Calculated properties

With PET-OMAD-S (machine-learned potential), we obtain for Ge1 O6 Sn1 Zn2 in R3 an isotropic shear modulus μ (Hill approximation) of 85.62 GPa, a Young's modulus (Voigt–Reuss–Hill average) of 224.2 GPa, a second-order elastic constant C<sub>11</sub> of 346.5 GPa, a second-order elastic constant C<sub>12</sub> of 156.8 GPa, a second-order elastic constant C<sub>13</sub> of 125.8 GPa and a second-order elastic constant C<sub>33</sub> of 271.6 GPa.

Calculations on Au1 Cu4 Y1 in F-43m with SevenNet-l3i5 (machine-learned potential) yield an isotropic shear modulus μ (Hill approximation) of 38.20 GPa, a Young's modulus (Voigt–Reuss–Hill average) of 103.8 GPa, a second-order elastic constant C<sub>11</sub> of 165.8 GPa, a second-order elastic constant C<sub>12</sub> of 100.8 GPa and a second-order elastic constant C<sub>44</sub> of 42.58 GPa.

With PBE+D3, we obtain for ordered InSe<sub>0.5</sub>S<sub>0.5</sub> in R3m an isotropic shear modulus μ (Hill approximation) of 15.41 GPa, a Young's modulus (Voigt–Reuss–Hill average) of 39.15 GPa, a second-order elastic constant C<sub>11</sub> of 68.60 GPa, a second-order elastic constant C<sub>12</sub> of 22.41 GPa and a second-order elastic constant C<sub>13</sub> of 14.50 GPa.

With PET-OMat-S (machine-learned potential), we obtain for Co2 Ir1 Ni1 in P2<sub>1</sub>/m an isotropic shear modulus μ (Hill approximation) of 108.7 GPa, a Young's modulus (Voigt–Reuss–Hill average) of 276.5 GPa, a ν<sub>H</sub> of 0.272, a longitudinal wave speed c<sub>L</sub> in a polycrystal of 5.198 km/s, an isotropic aggregate V<sub>S</sub> of 2.911 km/s and a θ<sub>D</sub>^el of 422.1 K.

Calculations on ordered Mg<sub>0.25</sub>Zn<sub>0.75</sub>Se in Cm with SevenNet-l3i5+D3(BJ) (machine-learned potential) yield an isotropic shear modulus μ (Hill approximation) of 17.42 GPa, a Young's modulus (Voigt–Reuss–Hill average) of 47.59 GPa, a ν<sub>H</sub> of 0.366, a longitudinal wave speed c<sub>L</sub> in a polycrystal of 4.175 km/s, an isotropic aggregate V<sub>S</sub> of 1.921 km/s and a θ<sub>D</sub>^el of 224.7 K.

Calculations on Ba2 Nb1 O6 V1 in P4/mmm with MACE-MPA-0 (machine-learned potential) yield an isotropic shear modulus μ (Hill approximation) of 73.62 GPa, a Young's modulus (Voigt–Reuss–Hill average) of 187.9 GPa, a second-order elastic constant C<sub>11</sub> of 246.2 GPa, a second-order elastic constant C<sub>12</sub> of 98.17 GPa, a second-order elastic constant C<sub>13</sub> of 96.83 GPa and a second-order elastic constant C<sub>33</sub> of 191.3 GPa.

With DFT (PBE), we obtain for rutile titanium dioxide an isotropic shear modulus μ (Hill approximation) of 109.4 GPa, a Young's modulus (Voigt–Reuss–Hill average) of 279.2 GPa, a second-order elastic constant C<sub>11</sub> of 258.2 GPa, a second-order elastic constant C<sub>12</sub> of 168.6 GPa and a second-order elastic constant C<sub>13</sub> of 148.3 GPa. In the lab, TiO2 (P42/mnm) shows a shear modulus of 113.1 GPa (rutile), a Young's modulus of 283 GPa (rutile, ceramic), a C11 of 269 GPa, a C12 of 178 GPa (rutile, single crystal, 298 K, adiabatic) and a C13 of 148 GPa (rutile).

With EAM (force field), we obtain for Fe1 Ni2 in Cmcm an isotropic shear modulus μ (Hill approximation) of 129.4 GPa, a Young's modulus (Voigt–Reuss–Hill average) of 331.8 GPa, a highest Γ-point phonon frequency of the simulation cell of 448.2 cm-1, an energy relative to the I4/mmm ordering of 19.83 meV/atom, a ν<sub>H</sub> of 0.282 and a longitudinal wave speed c<sub>L</sub> in a polycrystal of 6.832 km/s.